Calculated properties

With HSE06, we obtain for AlCuGeSe₄ (I4̄) a calculated minimum direct band gap of 2.09 eV and a calculated band gap in the presence of spin-orbit coupling of 1.94 eV. When AlCuGeSe4 (tetragonal) is measured, the band gap is 2.34 eV.
With HSE06, we obtain for triclinic CaGe₂O₅ a calculated minimum direct band gap of 4.64 eV, a D_calc of 4.82 g cm⁻³ and an E_hull (compound itself excluded from the hull) of 3 meV per atom. When CaGe2O5 (phase not stated) is measured, the density is 4.86 g/cm³.
With HSE06, we obtain for Zn₃Li₂Ge₆O₁₆ (P2₁) a calculated minimum direct band gap of 4.77 eV.
Calculations on AlInN₂ (Pna2₁) with HSE06 yield a calculated minimum direct band gap of 2.82 eV, a calculated band gap in the presence of spin-orbit coupling of 2.81 eV, a D_calc of 5.58 g cm⁻³ and an E_hull (compound itself excluded from the hull) of 53 meV per atom. In the lab, Al0.5In0.5N (alloy, wurtzite, P63mc) shows an optical gap of 2.56 eV (film, sputtered on sapphire, degenerate n-type 10^20-10^21 cm-3, Burstein-Moss shifted).
Calculations on AgLiF₂ (R3̄m) with HSE06 yield a calculated minimum direct band gap of 5.02 eV.
With HSE06+D3, we obtain for BiHoTe₃ (R3m) (remark: 4f levels left out) a calculated minimum direct band gap of 1.27 eV.
Calculations on CaGeO₃ (P1̄) with HSE06 yield a calculated minimum direct band gap of 5.23 eV, a calculated band gap in the presence of spin-orbit coupling of 5.21 eV, a D_calc of 3.90 g cm⁻³ and an E_hull (compound itself excluded from the hull) of 21 meV per atom. Experimentally, CaGeO3 (P-1) has a density of 3.75 g/cm³ (wollastonite type).
Calculations on CrLa₂O₆ (C2/c) with HSE06 yield a calculated minimum direct band gap of 3.30 eV and a calculated band gap in the presence of spin-orbit coupling of 3.29 eV. As measured, CrLa2O6 (C2/c) has a band gap of 2.39 eV (powder, diffuse reflectance absorption edge).
With HSE06, we obtain for Rb2PbO2 (P-1) a calculated minimum direct band gap of 2.70 eV.
Calculations on pyrite-type NiS₂ (Pa3̄) with HSE06 yield a calculated minimum direct band gap of 2.49 eV.
With HSE06, we obtain for Tl2SnO3 (Pnma) a calculated minimum direct band gap of 1.96 eV and a calculated band gap in the presence of spin-orbit coupling of 1.68 eV.
With r2SCAN+U, we obtain for FeCu₂O₄ (Imma) a calculated minimum direct band gap of 0.64 eV.
With HSE06, we obtain for Na2MgAlF7 (Imma) a calculated minimum direct band gap of 9.37 eV.
Calculations on TeBrCl (P21/c) with HSE06 yield a calculated minimum direct band gap of 1.15 eV and a calculated band gap in the presence of spin-orbit coupling of 1.25 eV.
With HSE06, we obtain for Zn₃Tl₂F₈ (C2/m) a calculated minimum direct band gap of 5.17 eV.
With r2SCANh, we obtain for chalcopyrite AgGaSe2 (I-42d) a calculated minimum direct band gap of 1.46 eV, a calculated band gap in the presence of spin-orbit coupling of 1.41 eV, a D_calc of 5.62 g cm⁻³ and an E_hull (compound itself excluded from the hull) of -54 meV per atom. Experiment gives it a band gap of 1.83 eV, a band gap of 1.7 eV (optical absorption edge) and a density of 5.84 g/cm³ (chalcopyrite, X-ray).
With r2SCANh, we obtain for ScO2 (C2/m) a calculated minimum direct band gap of 5.05 eV, a D_calc of 4.07 g cm⁻³ and an E_hull (compound itself excluded from the hull) of 87 meV per atom.
With HSE06, we obtain for NaB3H8 (Pmmn) a calculated minimum direct band gap of 6.22 eV.
Calculations on HfZnF₆ (R3̄) with HSE06 yield a calculated minimum direct band gap of 9.16 eV.
With HSE06, we obtain for GaCdON (Pna2₁) a calculated minimum direct band gap of 1.69 eV and a calculated band gap in the presence of spin-orbit coupling of 1.69 eV.
Calculations on Bi₆Sr₄O₁₉ (I23) with r2SCANh yield a calculated minimum direct band gap of 1.52 eV, a calculated band gap in the presence of spin-orbit coupling of 1.56 eV, a D_calc of 6.96 g cm⁻³ and an E_hull (compound itself excluded from the hull) of 71 meV per atom.
With HSE06, we obtain for TbCoSc6I12 (R-3) (remark: 4f levels left out) a calculated minimum direct band gap of 1.08 eV and a calculated band gap in the presence of spin-orbit coupling of 1.02 eV.
Calculations on AlInCu₂SeS₃ (P1) with HSE06 yield a calculated minimum direct band gap of 1.91 eV.
With HSE06, we obtain for CuGd₃O₆ (P1̄) a calculated minimum direct band gap of 2.50 eV and a calculated band gap in the presence of spin-orbit coupling of 2.15 eV.